| crystal | space group | case | method | remark | result | measured |
|---|---|---|---|---|---|---|
| Ta₄SeTe | - | 2D sheet, +1.5% uniaxial strain in its plane, at right angles to a shortest lattice vector | DFT (PBE) | - | work function 3.8 eV | - |
| orthorhombic Zr₂CN | Imma, No. 74 | - | DFT-LDA | - | density of states within about 0.4 eV of the Fermi level 0.256 states/eV per atom | - |
| orthorhombic InGaAsBi | Pmm2, No. 25 | - | DFT (PBEsol) | - | lowest optical phonon at the zone centre (negative if imaginary) 29.12 cm⁻¹ | - |
| LiNbO3-type MnTiO₃ | - | - | BLYP | - | calculated smallest direct gap 1.195 eV | - |
| orthorhombic Ga₂AlN₃ (gallium aluminum nitride) | Imm2, No. 44 | +2% uniaxial strain along [010] | PET-OMat-S (machine-learned potential) | - | energy relative to the unstrained cell 4.128 meV/atom; uniaxial stress, positive in tension 5.673 GPa | - |
| tetragonal SnGe₂Te₃ | P4/mmm, No. 123 | - | DFT (r2SCAN) | - | energy of formation -0.1 eV/atom | - |
| cubic intermetallic Na₂AuSn | F-43m, No. 216 | - | DFT (r2SCAN) | - | energy of formation -0.3 eV/atom | - |
| beta-Si₃N₄ | - | - | DFT (PBE) | - | density 3.134 g/cm³; mean distance to the nearest neighbour 1.744 Å; lattice constant a 7.661 Å; lattice constant c 2.925 Å; shortest distance from Si to another atom 1.742 Å | density = 3170 kg/m³ (β), a = 7.606, c = 2.909 Å (β) |
| monoclinic HfMo₂SnS₈ (hafnium molybdenum tin sulfide) | C2/m, No. 12 | - | SCAN | doubtful: it includes the strain energy of another functional's geometry | energy of formation -0.8 eV/atom | - |
| Nb2W2Se5Te3 | P3m1 | -0.5% biaxial strain in the (0001) plane | rev-vdW-DF2 | - | strain normal to the (0001) plane 0.274 % | - |
| hexagonal CdSe | - | - | MS2 | - | volume 29 Å³/atom | volume = 28.05 Å³/atom (diffraction) |
| Ru2PtIrSi4 | Pm | - | MACE-MPA-0 (machine-learned potential) | - | bulk modulus 192 GPa | - |